In the lab, NbAu2 (P6/mmm) at ambient pressure shows a volume of 16.69 Å³/atom (diffraction). optB86b-vdW gives NbAu2 in P6/mmm (12 GPa) a volume of 16 Å^3/atom. r2SCAN predicts that YLuZr in P3m1 (remark: without LO-TO splitting) has a highest Γ-point phonon frequency of 141 cm⁻¹. HSE06 gives K2TiTaO6 in Fm-3m a computed energy gap of 0.0 eV. Stillinger-Weber (force field) gives HgZn4Te5 in P3m1 a lowest zone-centre optic mode frequency (negative when imaginary) of 14.83 cm⁻¹. PBE0+SOC gives stannite Cu2HgSiTe4 in I-42m (+0.8% uniaxial strain along [100]) a computed smallest direct gap of 1.237 eV, an energy relative to the unstrained structure of 0.242 meV per atom and a σ (uniaxial, tension positive) of 0.351 GPa. HSE06 predicts that TiPS in P4/nmm has a N(E) within ~0.2 eV of E_F of 0.334 states/eV per atom. r2SCAN predicts that V2CoSi2 in Immm (remark: without LO-TO splitting) has a highest Γ-point phonon frequency of 556 cm⁻¹. PBEsol gives BaMg4Ge2Si in P4/mmm a ΔH_f of -0.4 eV per atom. HSE06 predicts that Ga2Al2As3Sb in C2 (biaxial ε_∥ = -2%, (001) plane) has a d_max from Sb to its first coordination shell of 2.616 Å and a strain perpendicular to the (001) plane of 1.473 %. r2SCAN gives Pb4CdSTe4 in R3m (remark: without LO-TO splitting) a highest Γ-point phonon frequency of 189 cm⁻¹. Measurements on unstrained MnPd (CuAuI type, P4/mmm) find an ordered moment of 4.4 μB (for Mn, 298 K, neutron diffraction). TM gives L10 MnPd in P4/mmm (uniaxial [110] strain of -2.25%) a N(E) within ~0.4 eV of E_F of 0.539 states/eV per atom, a maximum atom-resolved spin moment of 3.878 Bohr magnetons, an energy relative to the unstrained structure of 4.459 meV per atom and a σ (uniaxial, tension positive) of -3.773 GPa. PBEsol predicts that cubic MgZrF6 has a compression modulus of 80 GPa. r2SCAN+D3(BJ)+SOC gives NaLiRaSnSe4 in I-4 (+2.4% uniaxial strain along [001]) a volume of 29 Å^3/atom. rMS-RPBEl predicts that LaIrSn3 in I4mm has a volume of 25 Å^3/atom. In the lab, La2O3 (C-form, Ia-3) shows an optical gap of 5.6 eV (film, onset of strong absorption, UV absorption edge). LDA gives La2O3 in Pnma a computed smallest direct gap of 2.638 eV. LDA gives TiZn2Si in P4/mmm (biaxial ε_∥ = +1%, (001) plane) (remark: without LO-TO splitting) a highest Γ-point phonon frequency of 335 cm⁻¹. Experiment gives unstrained MnS2 (Pa-3) a band gap of 2.0 eV (approximate value quoted from Zhou et al.). N12 predicts that MnS2 in R-3m (biaxial ε_∥ = +3.6%, (0001) plane) has a computed energy gap of 0.0 eV. r2SCAN gives CsCuCl2 in R-3m (remark: without LO-TO splitting) a highest Γ-point phonon frequency of 418 cm⁻¹. r2SCAN predicts that Ni2CuAl in I4/mmm (biaxial ε_∥ = +0.5%, (001) plane) has a volume of 11 Å^3/atom. MACE-MPA-0 (machine-learned potential) predicts that HfZn in P4/nmm (remark: without LO-TO splitting) has a highest Γ-point phonon frequency of 149 cm⁻¹. HSE06 predicts that Sn3Ge2Si in I-4m2 has a lowest zone-centre optic mode frequency (negative when imaginary) of 58.28 cm⁻¹. Hartree-Fock predicts that RbInSe in P21/m has a volume of 37 Å^3/atom. PBEsol predicts that A15 Mo3Sn in Pm-3n (+1.6% biaxial strain in the (110) plane) has a N(E) within ~0.2 eV of E_F of 0.610 states/eV per atom, an energy relative to the unstrained structure of 10.05 meV per atom and an average in-plane stress (tensile positive) of 6.075 GPa. SCAN+rVV10 gives BaSrPt2As2 in P-3m1 a N(E) within ~0.2 eV of E_F of 0.610 states/eV per atom.